Calculated properties

zinc-blende CuCl(110) surface, film 17.3 angstroms in thickness by HSEsol (remark: doubtful: the cells may differ in a second way, such as a distortion that only some of them made, so their differences needn't come from the stated change) → calculated smallest direct gap 3.114 eV [measured: bulk CuCl (F-43m): band gap 3.4 eV]
wurtzite MgO (space group P63mc) by mBJ → calculated largest energy gap near the Fermi level 5.713 eV, calculated energy of the lowest unoccupied state relative to the highest occupied state 5.713 eV [measured: MgO (phase not stated): band gap 7.8 eV (bulk value, approximate)]
cadmium indium aluminum oxide (CdInAlO4) (space group R3m) by DFT-PBE → second-order elastic constant C13 118.0 GPa, second-order elastic constant C33 270.6 GPa, second-order elastic constant C44 25.75 GPa, ν (Hill average) 0.380, polycrystalline P-wave velocity 5.827 km s⁻¹, transverse elastic wave velocity in the polycrystal 2.560 km s⁻¹
nickel indium antimonide (Ni4InSb) (space group P-6m2) by PET-OMat-S (machine-learned potential) → formation energy from the elements -0.08 eV atom⁻¹
LiNbO3-type ZnTiO3 (space group R3c) by GW (G0W0@PBE) → calculated energy band gap 4.65 eV [measured: ZnTiO3 (R-3): band gap 3.1 eV]
cubic ZrC(110) surface, film 11.6 angstroms in thickness by DFT-r2SCAN → E_vac − EF 3.44 eV [measured: ZrC (Fm-3m): work function 3.8 eV]
magnesium zinc oxide (Mg3Zn2O5) (space group C2/m), (100) surface, film 17.3 angstroms in thickness by rigid-ion Morse (force field) → surface energy σ 2.77 J/m2
indium lead telluride (InPbTe2) (space group R-3m), tin replacing indium (Sn_In), 1 in every 7 substituted by DFT-PBE → energy of substitution -0.05 eV
Li4ICl3 (space group Pm-3m) by DFT-PBEsol (remark: doubtful: the cell and its end members may not have kept one structure) → energy relative to the composition-weighted average of LiCl and LiI in their Fm-3m forms 68.59 meV atom⁻¹
LaCuGa3 intermetallic (space group I4mm), neutral gallium-on-copper antisite defect (Ga_Cu), relative to the pure elements, supercell of 25 atoms by DFT-PBEsol → formation energy E_f 0.01 eV
SiS2-type BeCl2, selenium replacing chlorine (Se_Cl), 1 in every 20 substituted by r²SCAN+D3(BJ) → M_tot per cell 1 Bohr magnetons, maximum atom-resolved spin moment 0.380 Bohr magnetons
Tl(11-20) surface (space group P63/mmc), film 6.9 angstroms in thickness by DFT-PBEsol → mean nearest-neighbour distance 3.198 Å, z_max − z_min of the slab's atomic positions 4.631 Å, smallest interatomic separation 3.180 Å